[HISS] monoclinic AgNb4Ru5 [C2/m]: computed energy gap = 0.0 eV
[PBEsol] orthorhombic Ag3H7Hf [Fmm2]: computed energy gap = 0.3 eV
[rVV10] monoclinic C16H28CuN2O2 [C2/c], -1.5% biaxial strain in the (100) plane: computed energy gap = 0.7 eV
[HSE06] rhombohedral B2CaSe6Y [R-3]: computed energy gap = 0.0 eV
[mBEEF] tetragonal AlKO4Si [I-4]: computed energy gap = 5.4 eV
[DD-r2SCANH] In2PbCl2Br2 [C2/m]: computed energy gap = 2.9 eV
[vdW-DF-C09] trigonal Co4In3SbSn2 [P3m1]: computed energy gap = 0.0 eV
[HISS] orthorhombic Al2Co3PtRu2 [Pmmm]: computed energy gap = 0.0 eV
[PBEsol+SOC] cubic Co2CrSn [Fm-3m], on the lattice of CrRh2Sn: computed energy gap = 0.0 eV
[HSE06] rhombohedral N3P5Sn4 [R3]: computed energy gap = 0.0 eV
[TASK] tetragonal Co2Fe9Ni [P4/mmm]: computed energy gap = 0.0 eV
[optB86b-vdW] monoclinic hexachlorobenzene [P21/c], +1% biaxial strain in the (100) plane: computed energy gap = 3.4 eV
[HSE06] KHg4Bi3 [P4/mmm]: computed energy gap = 0.0 eV
[GW (G0W0 from HSE06)] triclinic C6H14N4O4S2 [P-1], at 1 GPa: computed energy gap = 5.9 eV
[MS2] chalcopyrite AgAlSe2 [I-42d], +0.8% uniaxial strain along [110]: computed energy gap = 1.7 eV; vs experimental value: unstrained AgAlSe2 (I-42d): band gap 2.55 eV
[r2SCAN] tetragonal BCaGe2Ru2 [P4/mmm]: computed energy gap = 0.0 eV
[HSE06] rhombohedral cadmium metastannate [R-3c], +2% biaxial strain in the (0001) plane, other dimensions held: computed energy gap = 2.1 eV; vs experimental value: unstrained CdSnO3 (Pnma): band gap 3.0 eV (powder)
[TASK] 2H-SnS2 [P-3m1]: computed energy gap = 2.4 eV; vs experimental value: band gap 2.2 eV (n-type)
[HSE06+D3(BJ)] monoclinic Br6C6 [P21/c]: computed energy gap = 3.5 eV
[LDA] trigonal In2O5Zn2 [P-3m1]: computed energy gap = 1.0 eV; vs experimental value: In2O5Zn2 (phase not stated): band gap 2.9 eV (3.6e+20 carriers per cm³)
[PBEsol+DMFT] tetragonal Al2NiRu2 [I4mm], +2.4% uniaxial strain along [001]: computed energy gap = 0.0 eV
[optB88-vdW] AgGaS2 [R-3m], +2.25% shear strain between [11-20] and [1-100]: computed energy gap = 0.9 eV; vs experimental value: unstrained AgGaS2 (chalcopyrite, I-42d): band gap 2.64 eV
[LC-ωPBE] Ag4Zn2TiGeTe8 [C2]: computed energy gap = 5.8 eV
[TPSS] orthorhombic indium oxide [Pbcn]: computed energy gap = 1.0 eV; vs experimental value: In2O3 (Ia-3): optical gap 3.75 eV (direct, undoped)
[HSE06] cubic I6K2Mn [Fm-3m]: computed energy gap = 0.0 eV
[PBEsol] rhombohedral C4MoTi3 [R-3m]: computed energy gap = 0.0 eV
[PBEsol+SOC] tetragonal CoNi2Zn [P4/mmm]: computed energy gap = 0.0 eV
[PBEsol] orthorhombic Co5Zn3 [Cmmm]: computed energy gap = 0.0 eV
[HSE06] Pb3SnCd2Te6 [P-3m1], P-3m1 order with 0% unlike pairs: computed energy gap = 0.3 eV
[HSE06] Tl2Al3P3S3 [Pmm2]: computed energy gap = 1.7 eV
[DD-PBE0] trigonal FIrTe [P3m1]: computed energy gap = 1.3 eV
[MS2] TiRuIr2Si5 [P3m1], on the lattice of TiRuNi2Si5: computed energy gap = 0.0 eV